MoSTe (R3m), -1.2% biaxial strain in the (0001) plane by vdW-DF-cx → computed bandgap energy 0.47 eV
HfZr3O8 (P-4m2, no. 115) by HSE06+D3(BJ)-ATM → computed bandgap energy 5.75 eV
AuAg2Bi2 (Cmce, no. 64) by RPBE → computed bandgap energy 0.00 eV
MgTi11Si8 (P4/m, no. 83), (001) plane strained biaxially by +0.8% by LDA → computed bandgap energy 0.00 eV
NaCa2Nb3O10 (P4/mmm, no. 123) by GGA-PBE → computed bandgap energy 1.66 eV
In2BSbAs2 (Imm2, no. 44) by HSE → computed bandgap energy 0.87 eV
GeBi2Te4, ultrathin sheet by GGA-PBEsol → computed bandgap energy 0.41 eV
HgBr (I4/mmm, no. 139) by rSCAN → computed bandgap energy 2.17 eV
ScInGa2O6 (R3, no. 146), (0001) plane strained biaxially by -0.75% by HSEsol → computed bandgap energy 4.56 eV
Cd5STe4 (R3m, no. 160) by vdW-DF-C09 → computed bandgap energy 0.33 eV
SnSi5 (P21/m, no. 11) by GW (G₀W₀@PBE) → computed bandgap energy 0.68 eV
Pt3HgO6 (Cmmm) by GW (G₀W₀@PBEsol) → computed bandgap energy 0.85 eV
In2GaAl3P6 (P-4m2, no. 115), (110) plane strained biaxially by -3% by GGA-PBEsol → computed bandgap energy 1.19 eV
Nb2ZrMoO8 (Pmm2, no. 25), uniaxial [010] strain of -3% by GGA-PBEsol → computed bandgap energy 0.00 eV
BaTiO3 (Amm2) by WC → computed bandgap energy 2.08 eV [expt.: BaTiO3 (tetragonal, P4mm): band gap = 3.2 eV]
BiSb3SeTe5 (Imm2, no. 44), +1.5% (001) biaxial strain, out-of-plane dimension fixed by vdW-DF-cx → computed bandgap energy 0.00 eV
In6AlP5As2 (R3m), -1.5% biaxial strain in the (0001) plane by LAK → computed bandgap energy 1.36 eV
Li8SiO6 (P63cm, no. 185) by PBE0@PBE → computed bandgap energy 7.11 eV
LaSrAlTiO6 (F-43m, no. 216) by HSE → computed bandgap energy 4.49 eV
Ta4GeC3 (P-43m), +0.5% uniaxial strain along [001] by PBE+SOC → computed bandgap energy 0.00 eV
rhombohedral GaLaO3 (R-3c, no. 167) by r²SCAN → computed bandgap energy 4.44 eV [expt.: GaLaO3 (orthorhombic perovskite, Pnma): band gap = 4.4 eV]
cubic perovskite PbSnO3 (Pm-3m, no. 221) by r²SCAN → computed bandgap energy 2.22 eV [expt.: PbSnO3 (Fd-3m): band gap = 2.8 eV (powder, UV-vis diffuse reflectance)]
BaAg2Se2 (I4/mmm), +1% biaxial strain in the (001) plane by WC → computed bandgap energy 0.37 eV
In2PBr (P-6m2, no. 187) by HSE06@PBE → computed bandgap energy 0.92 eV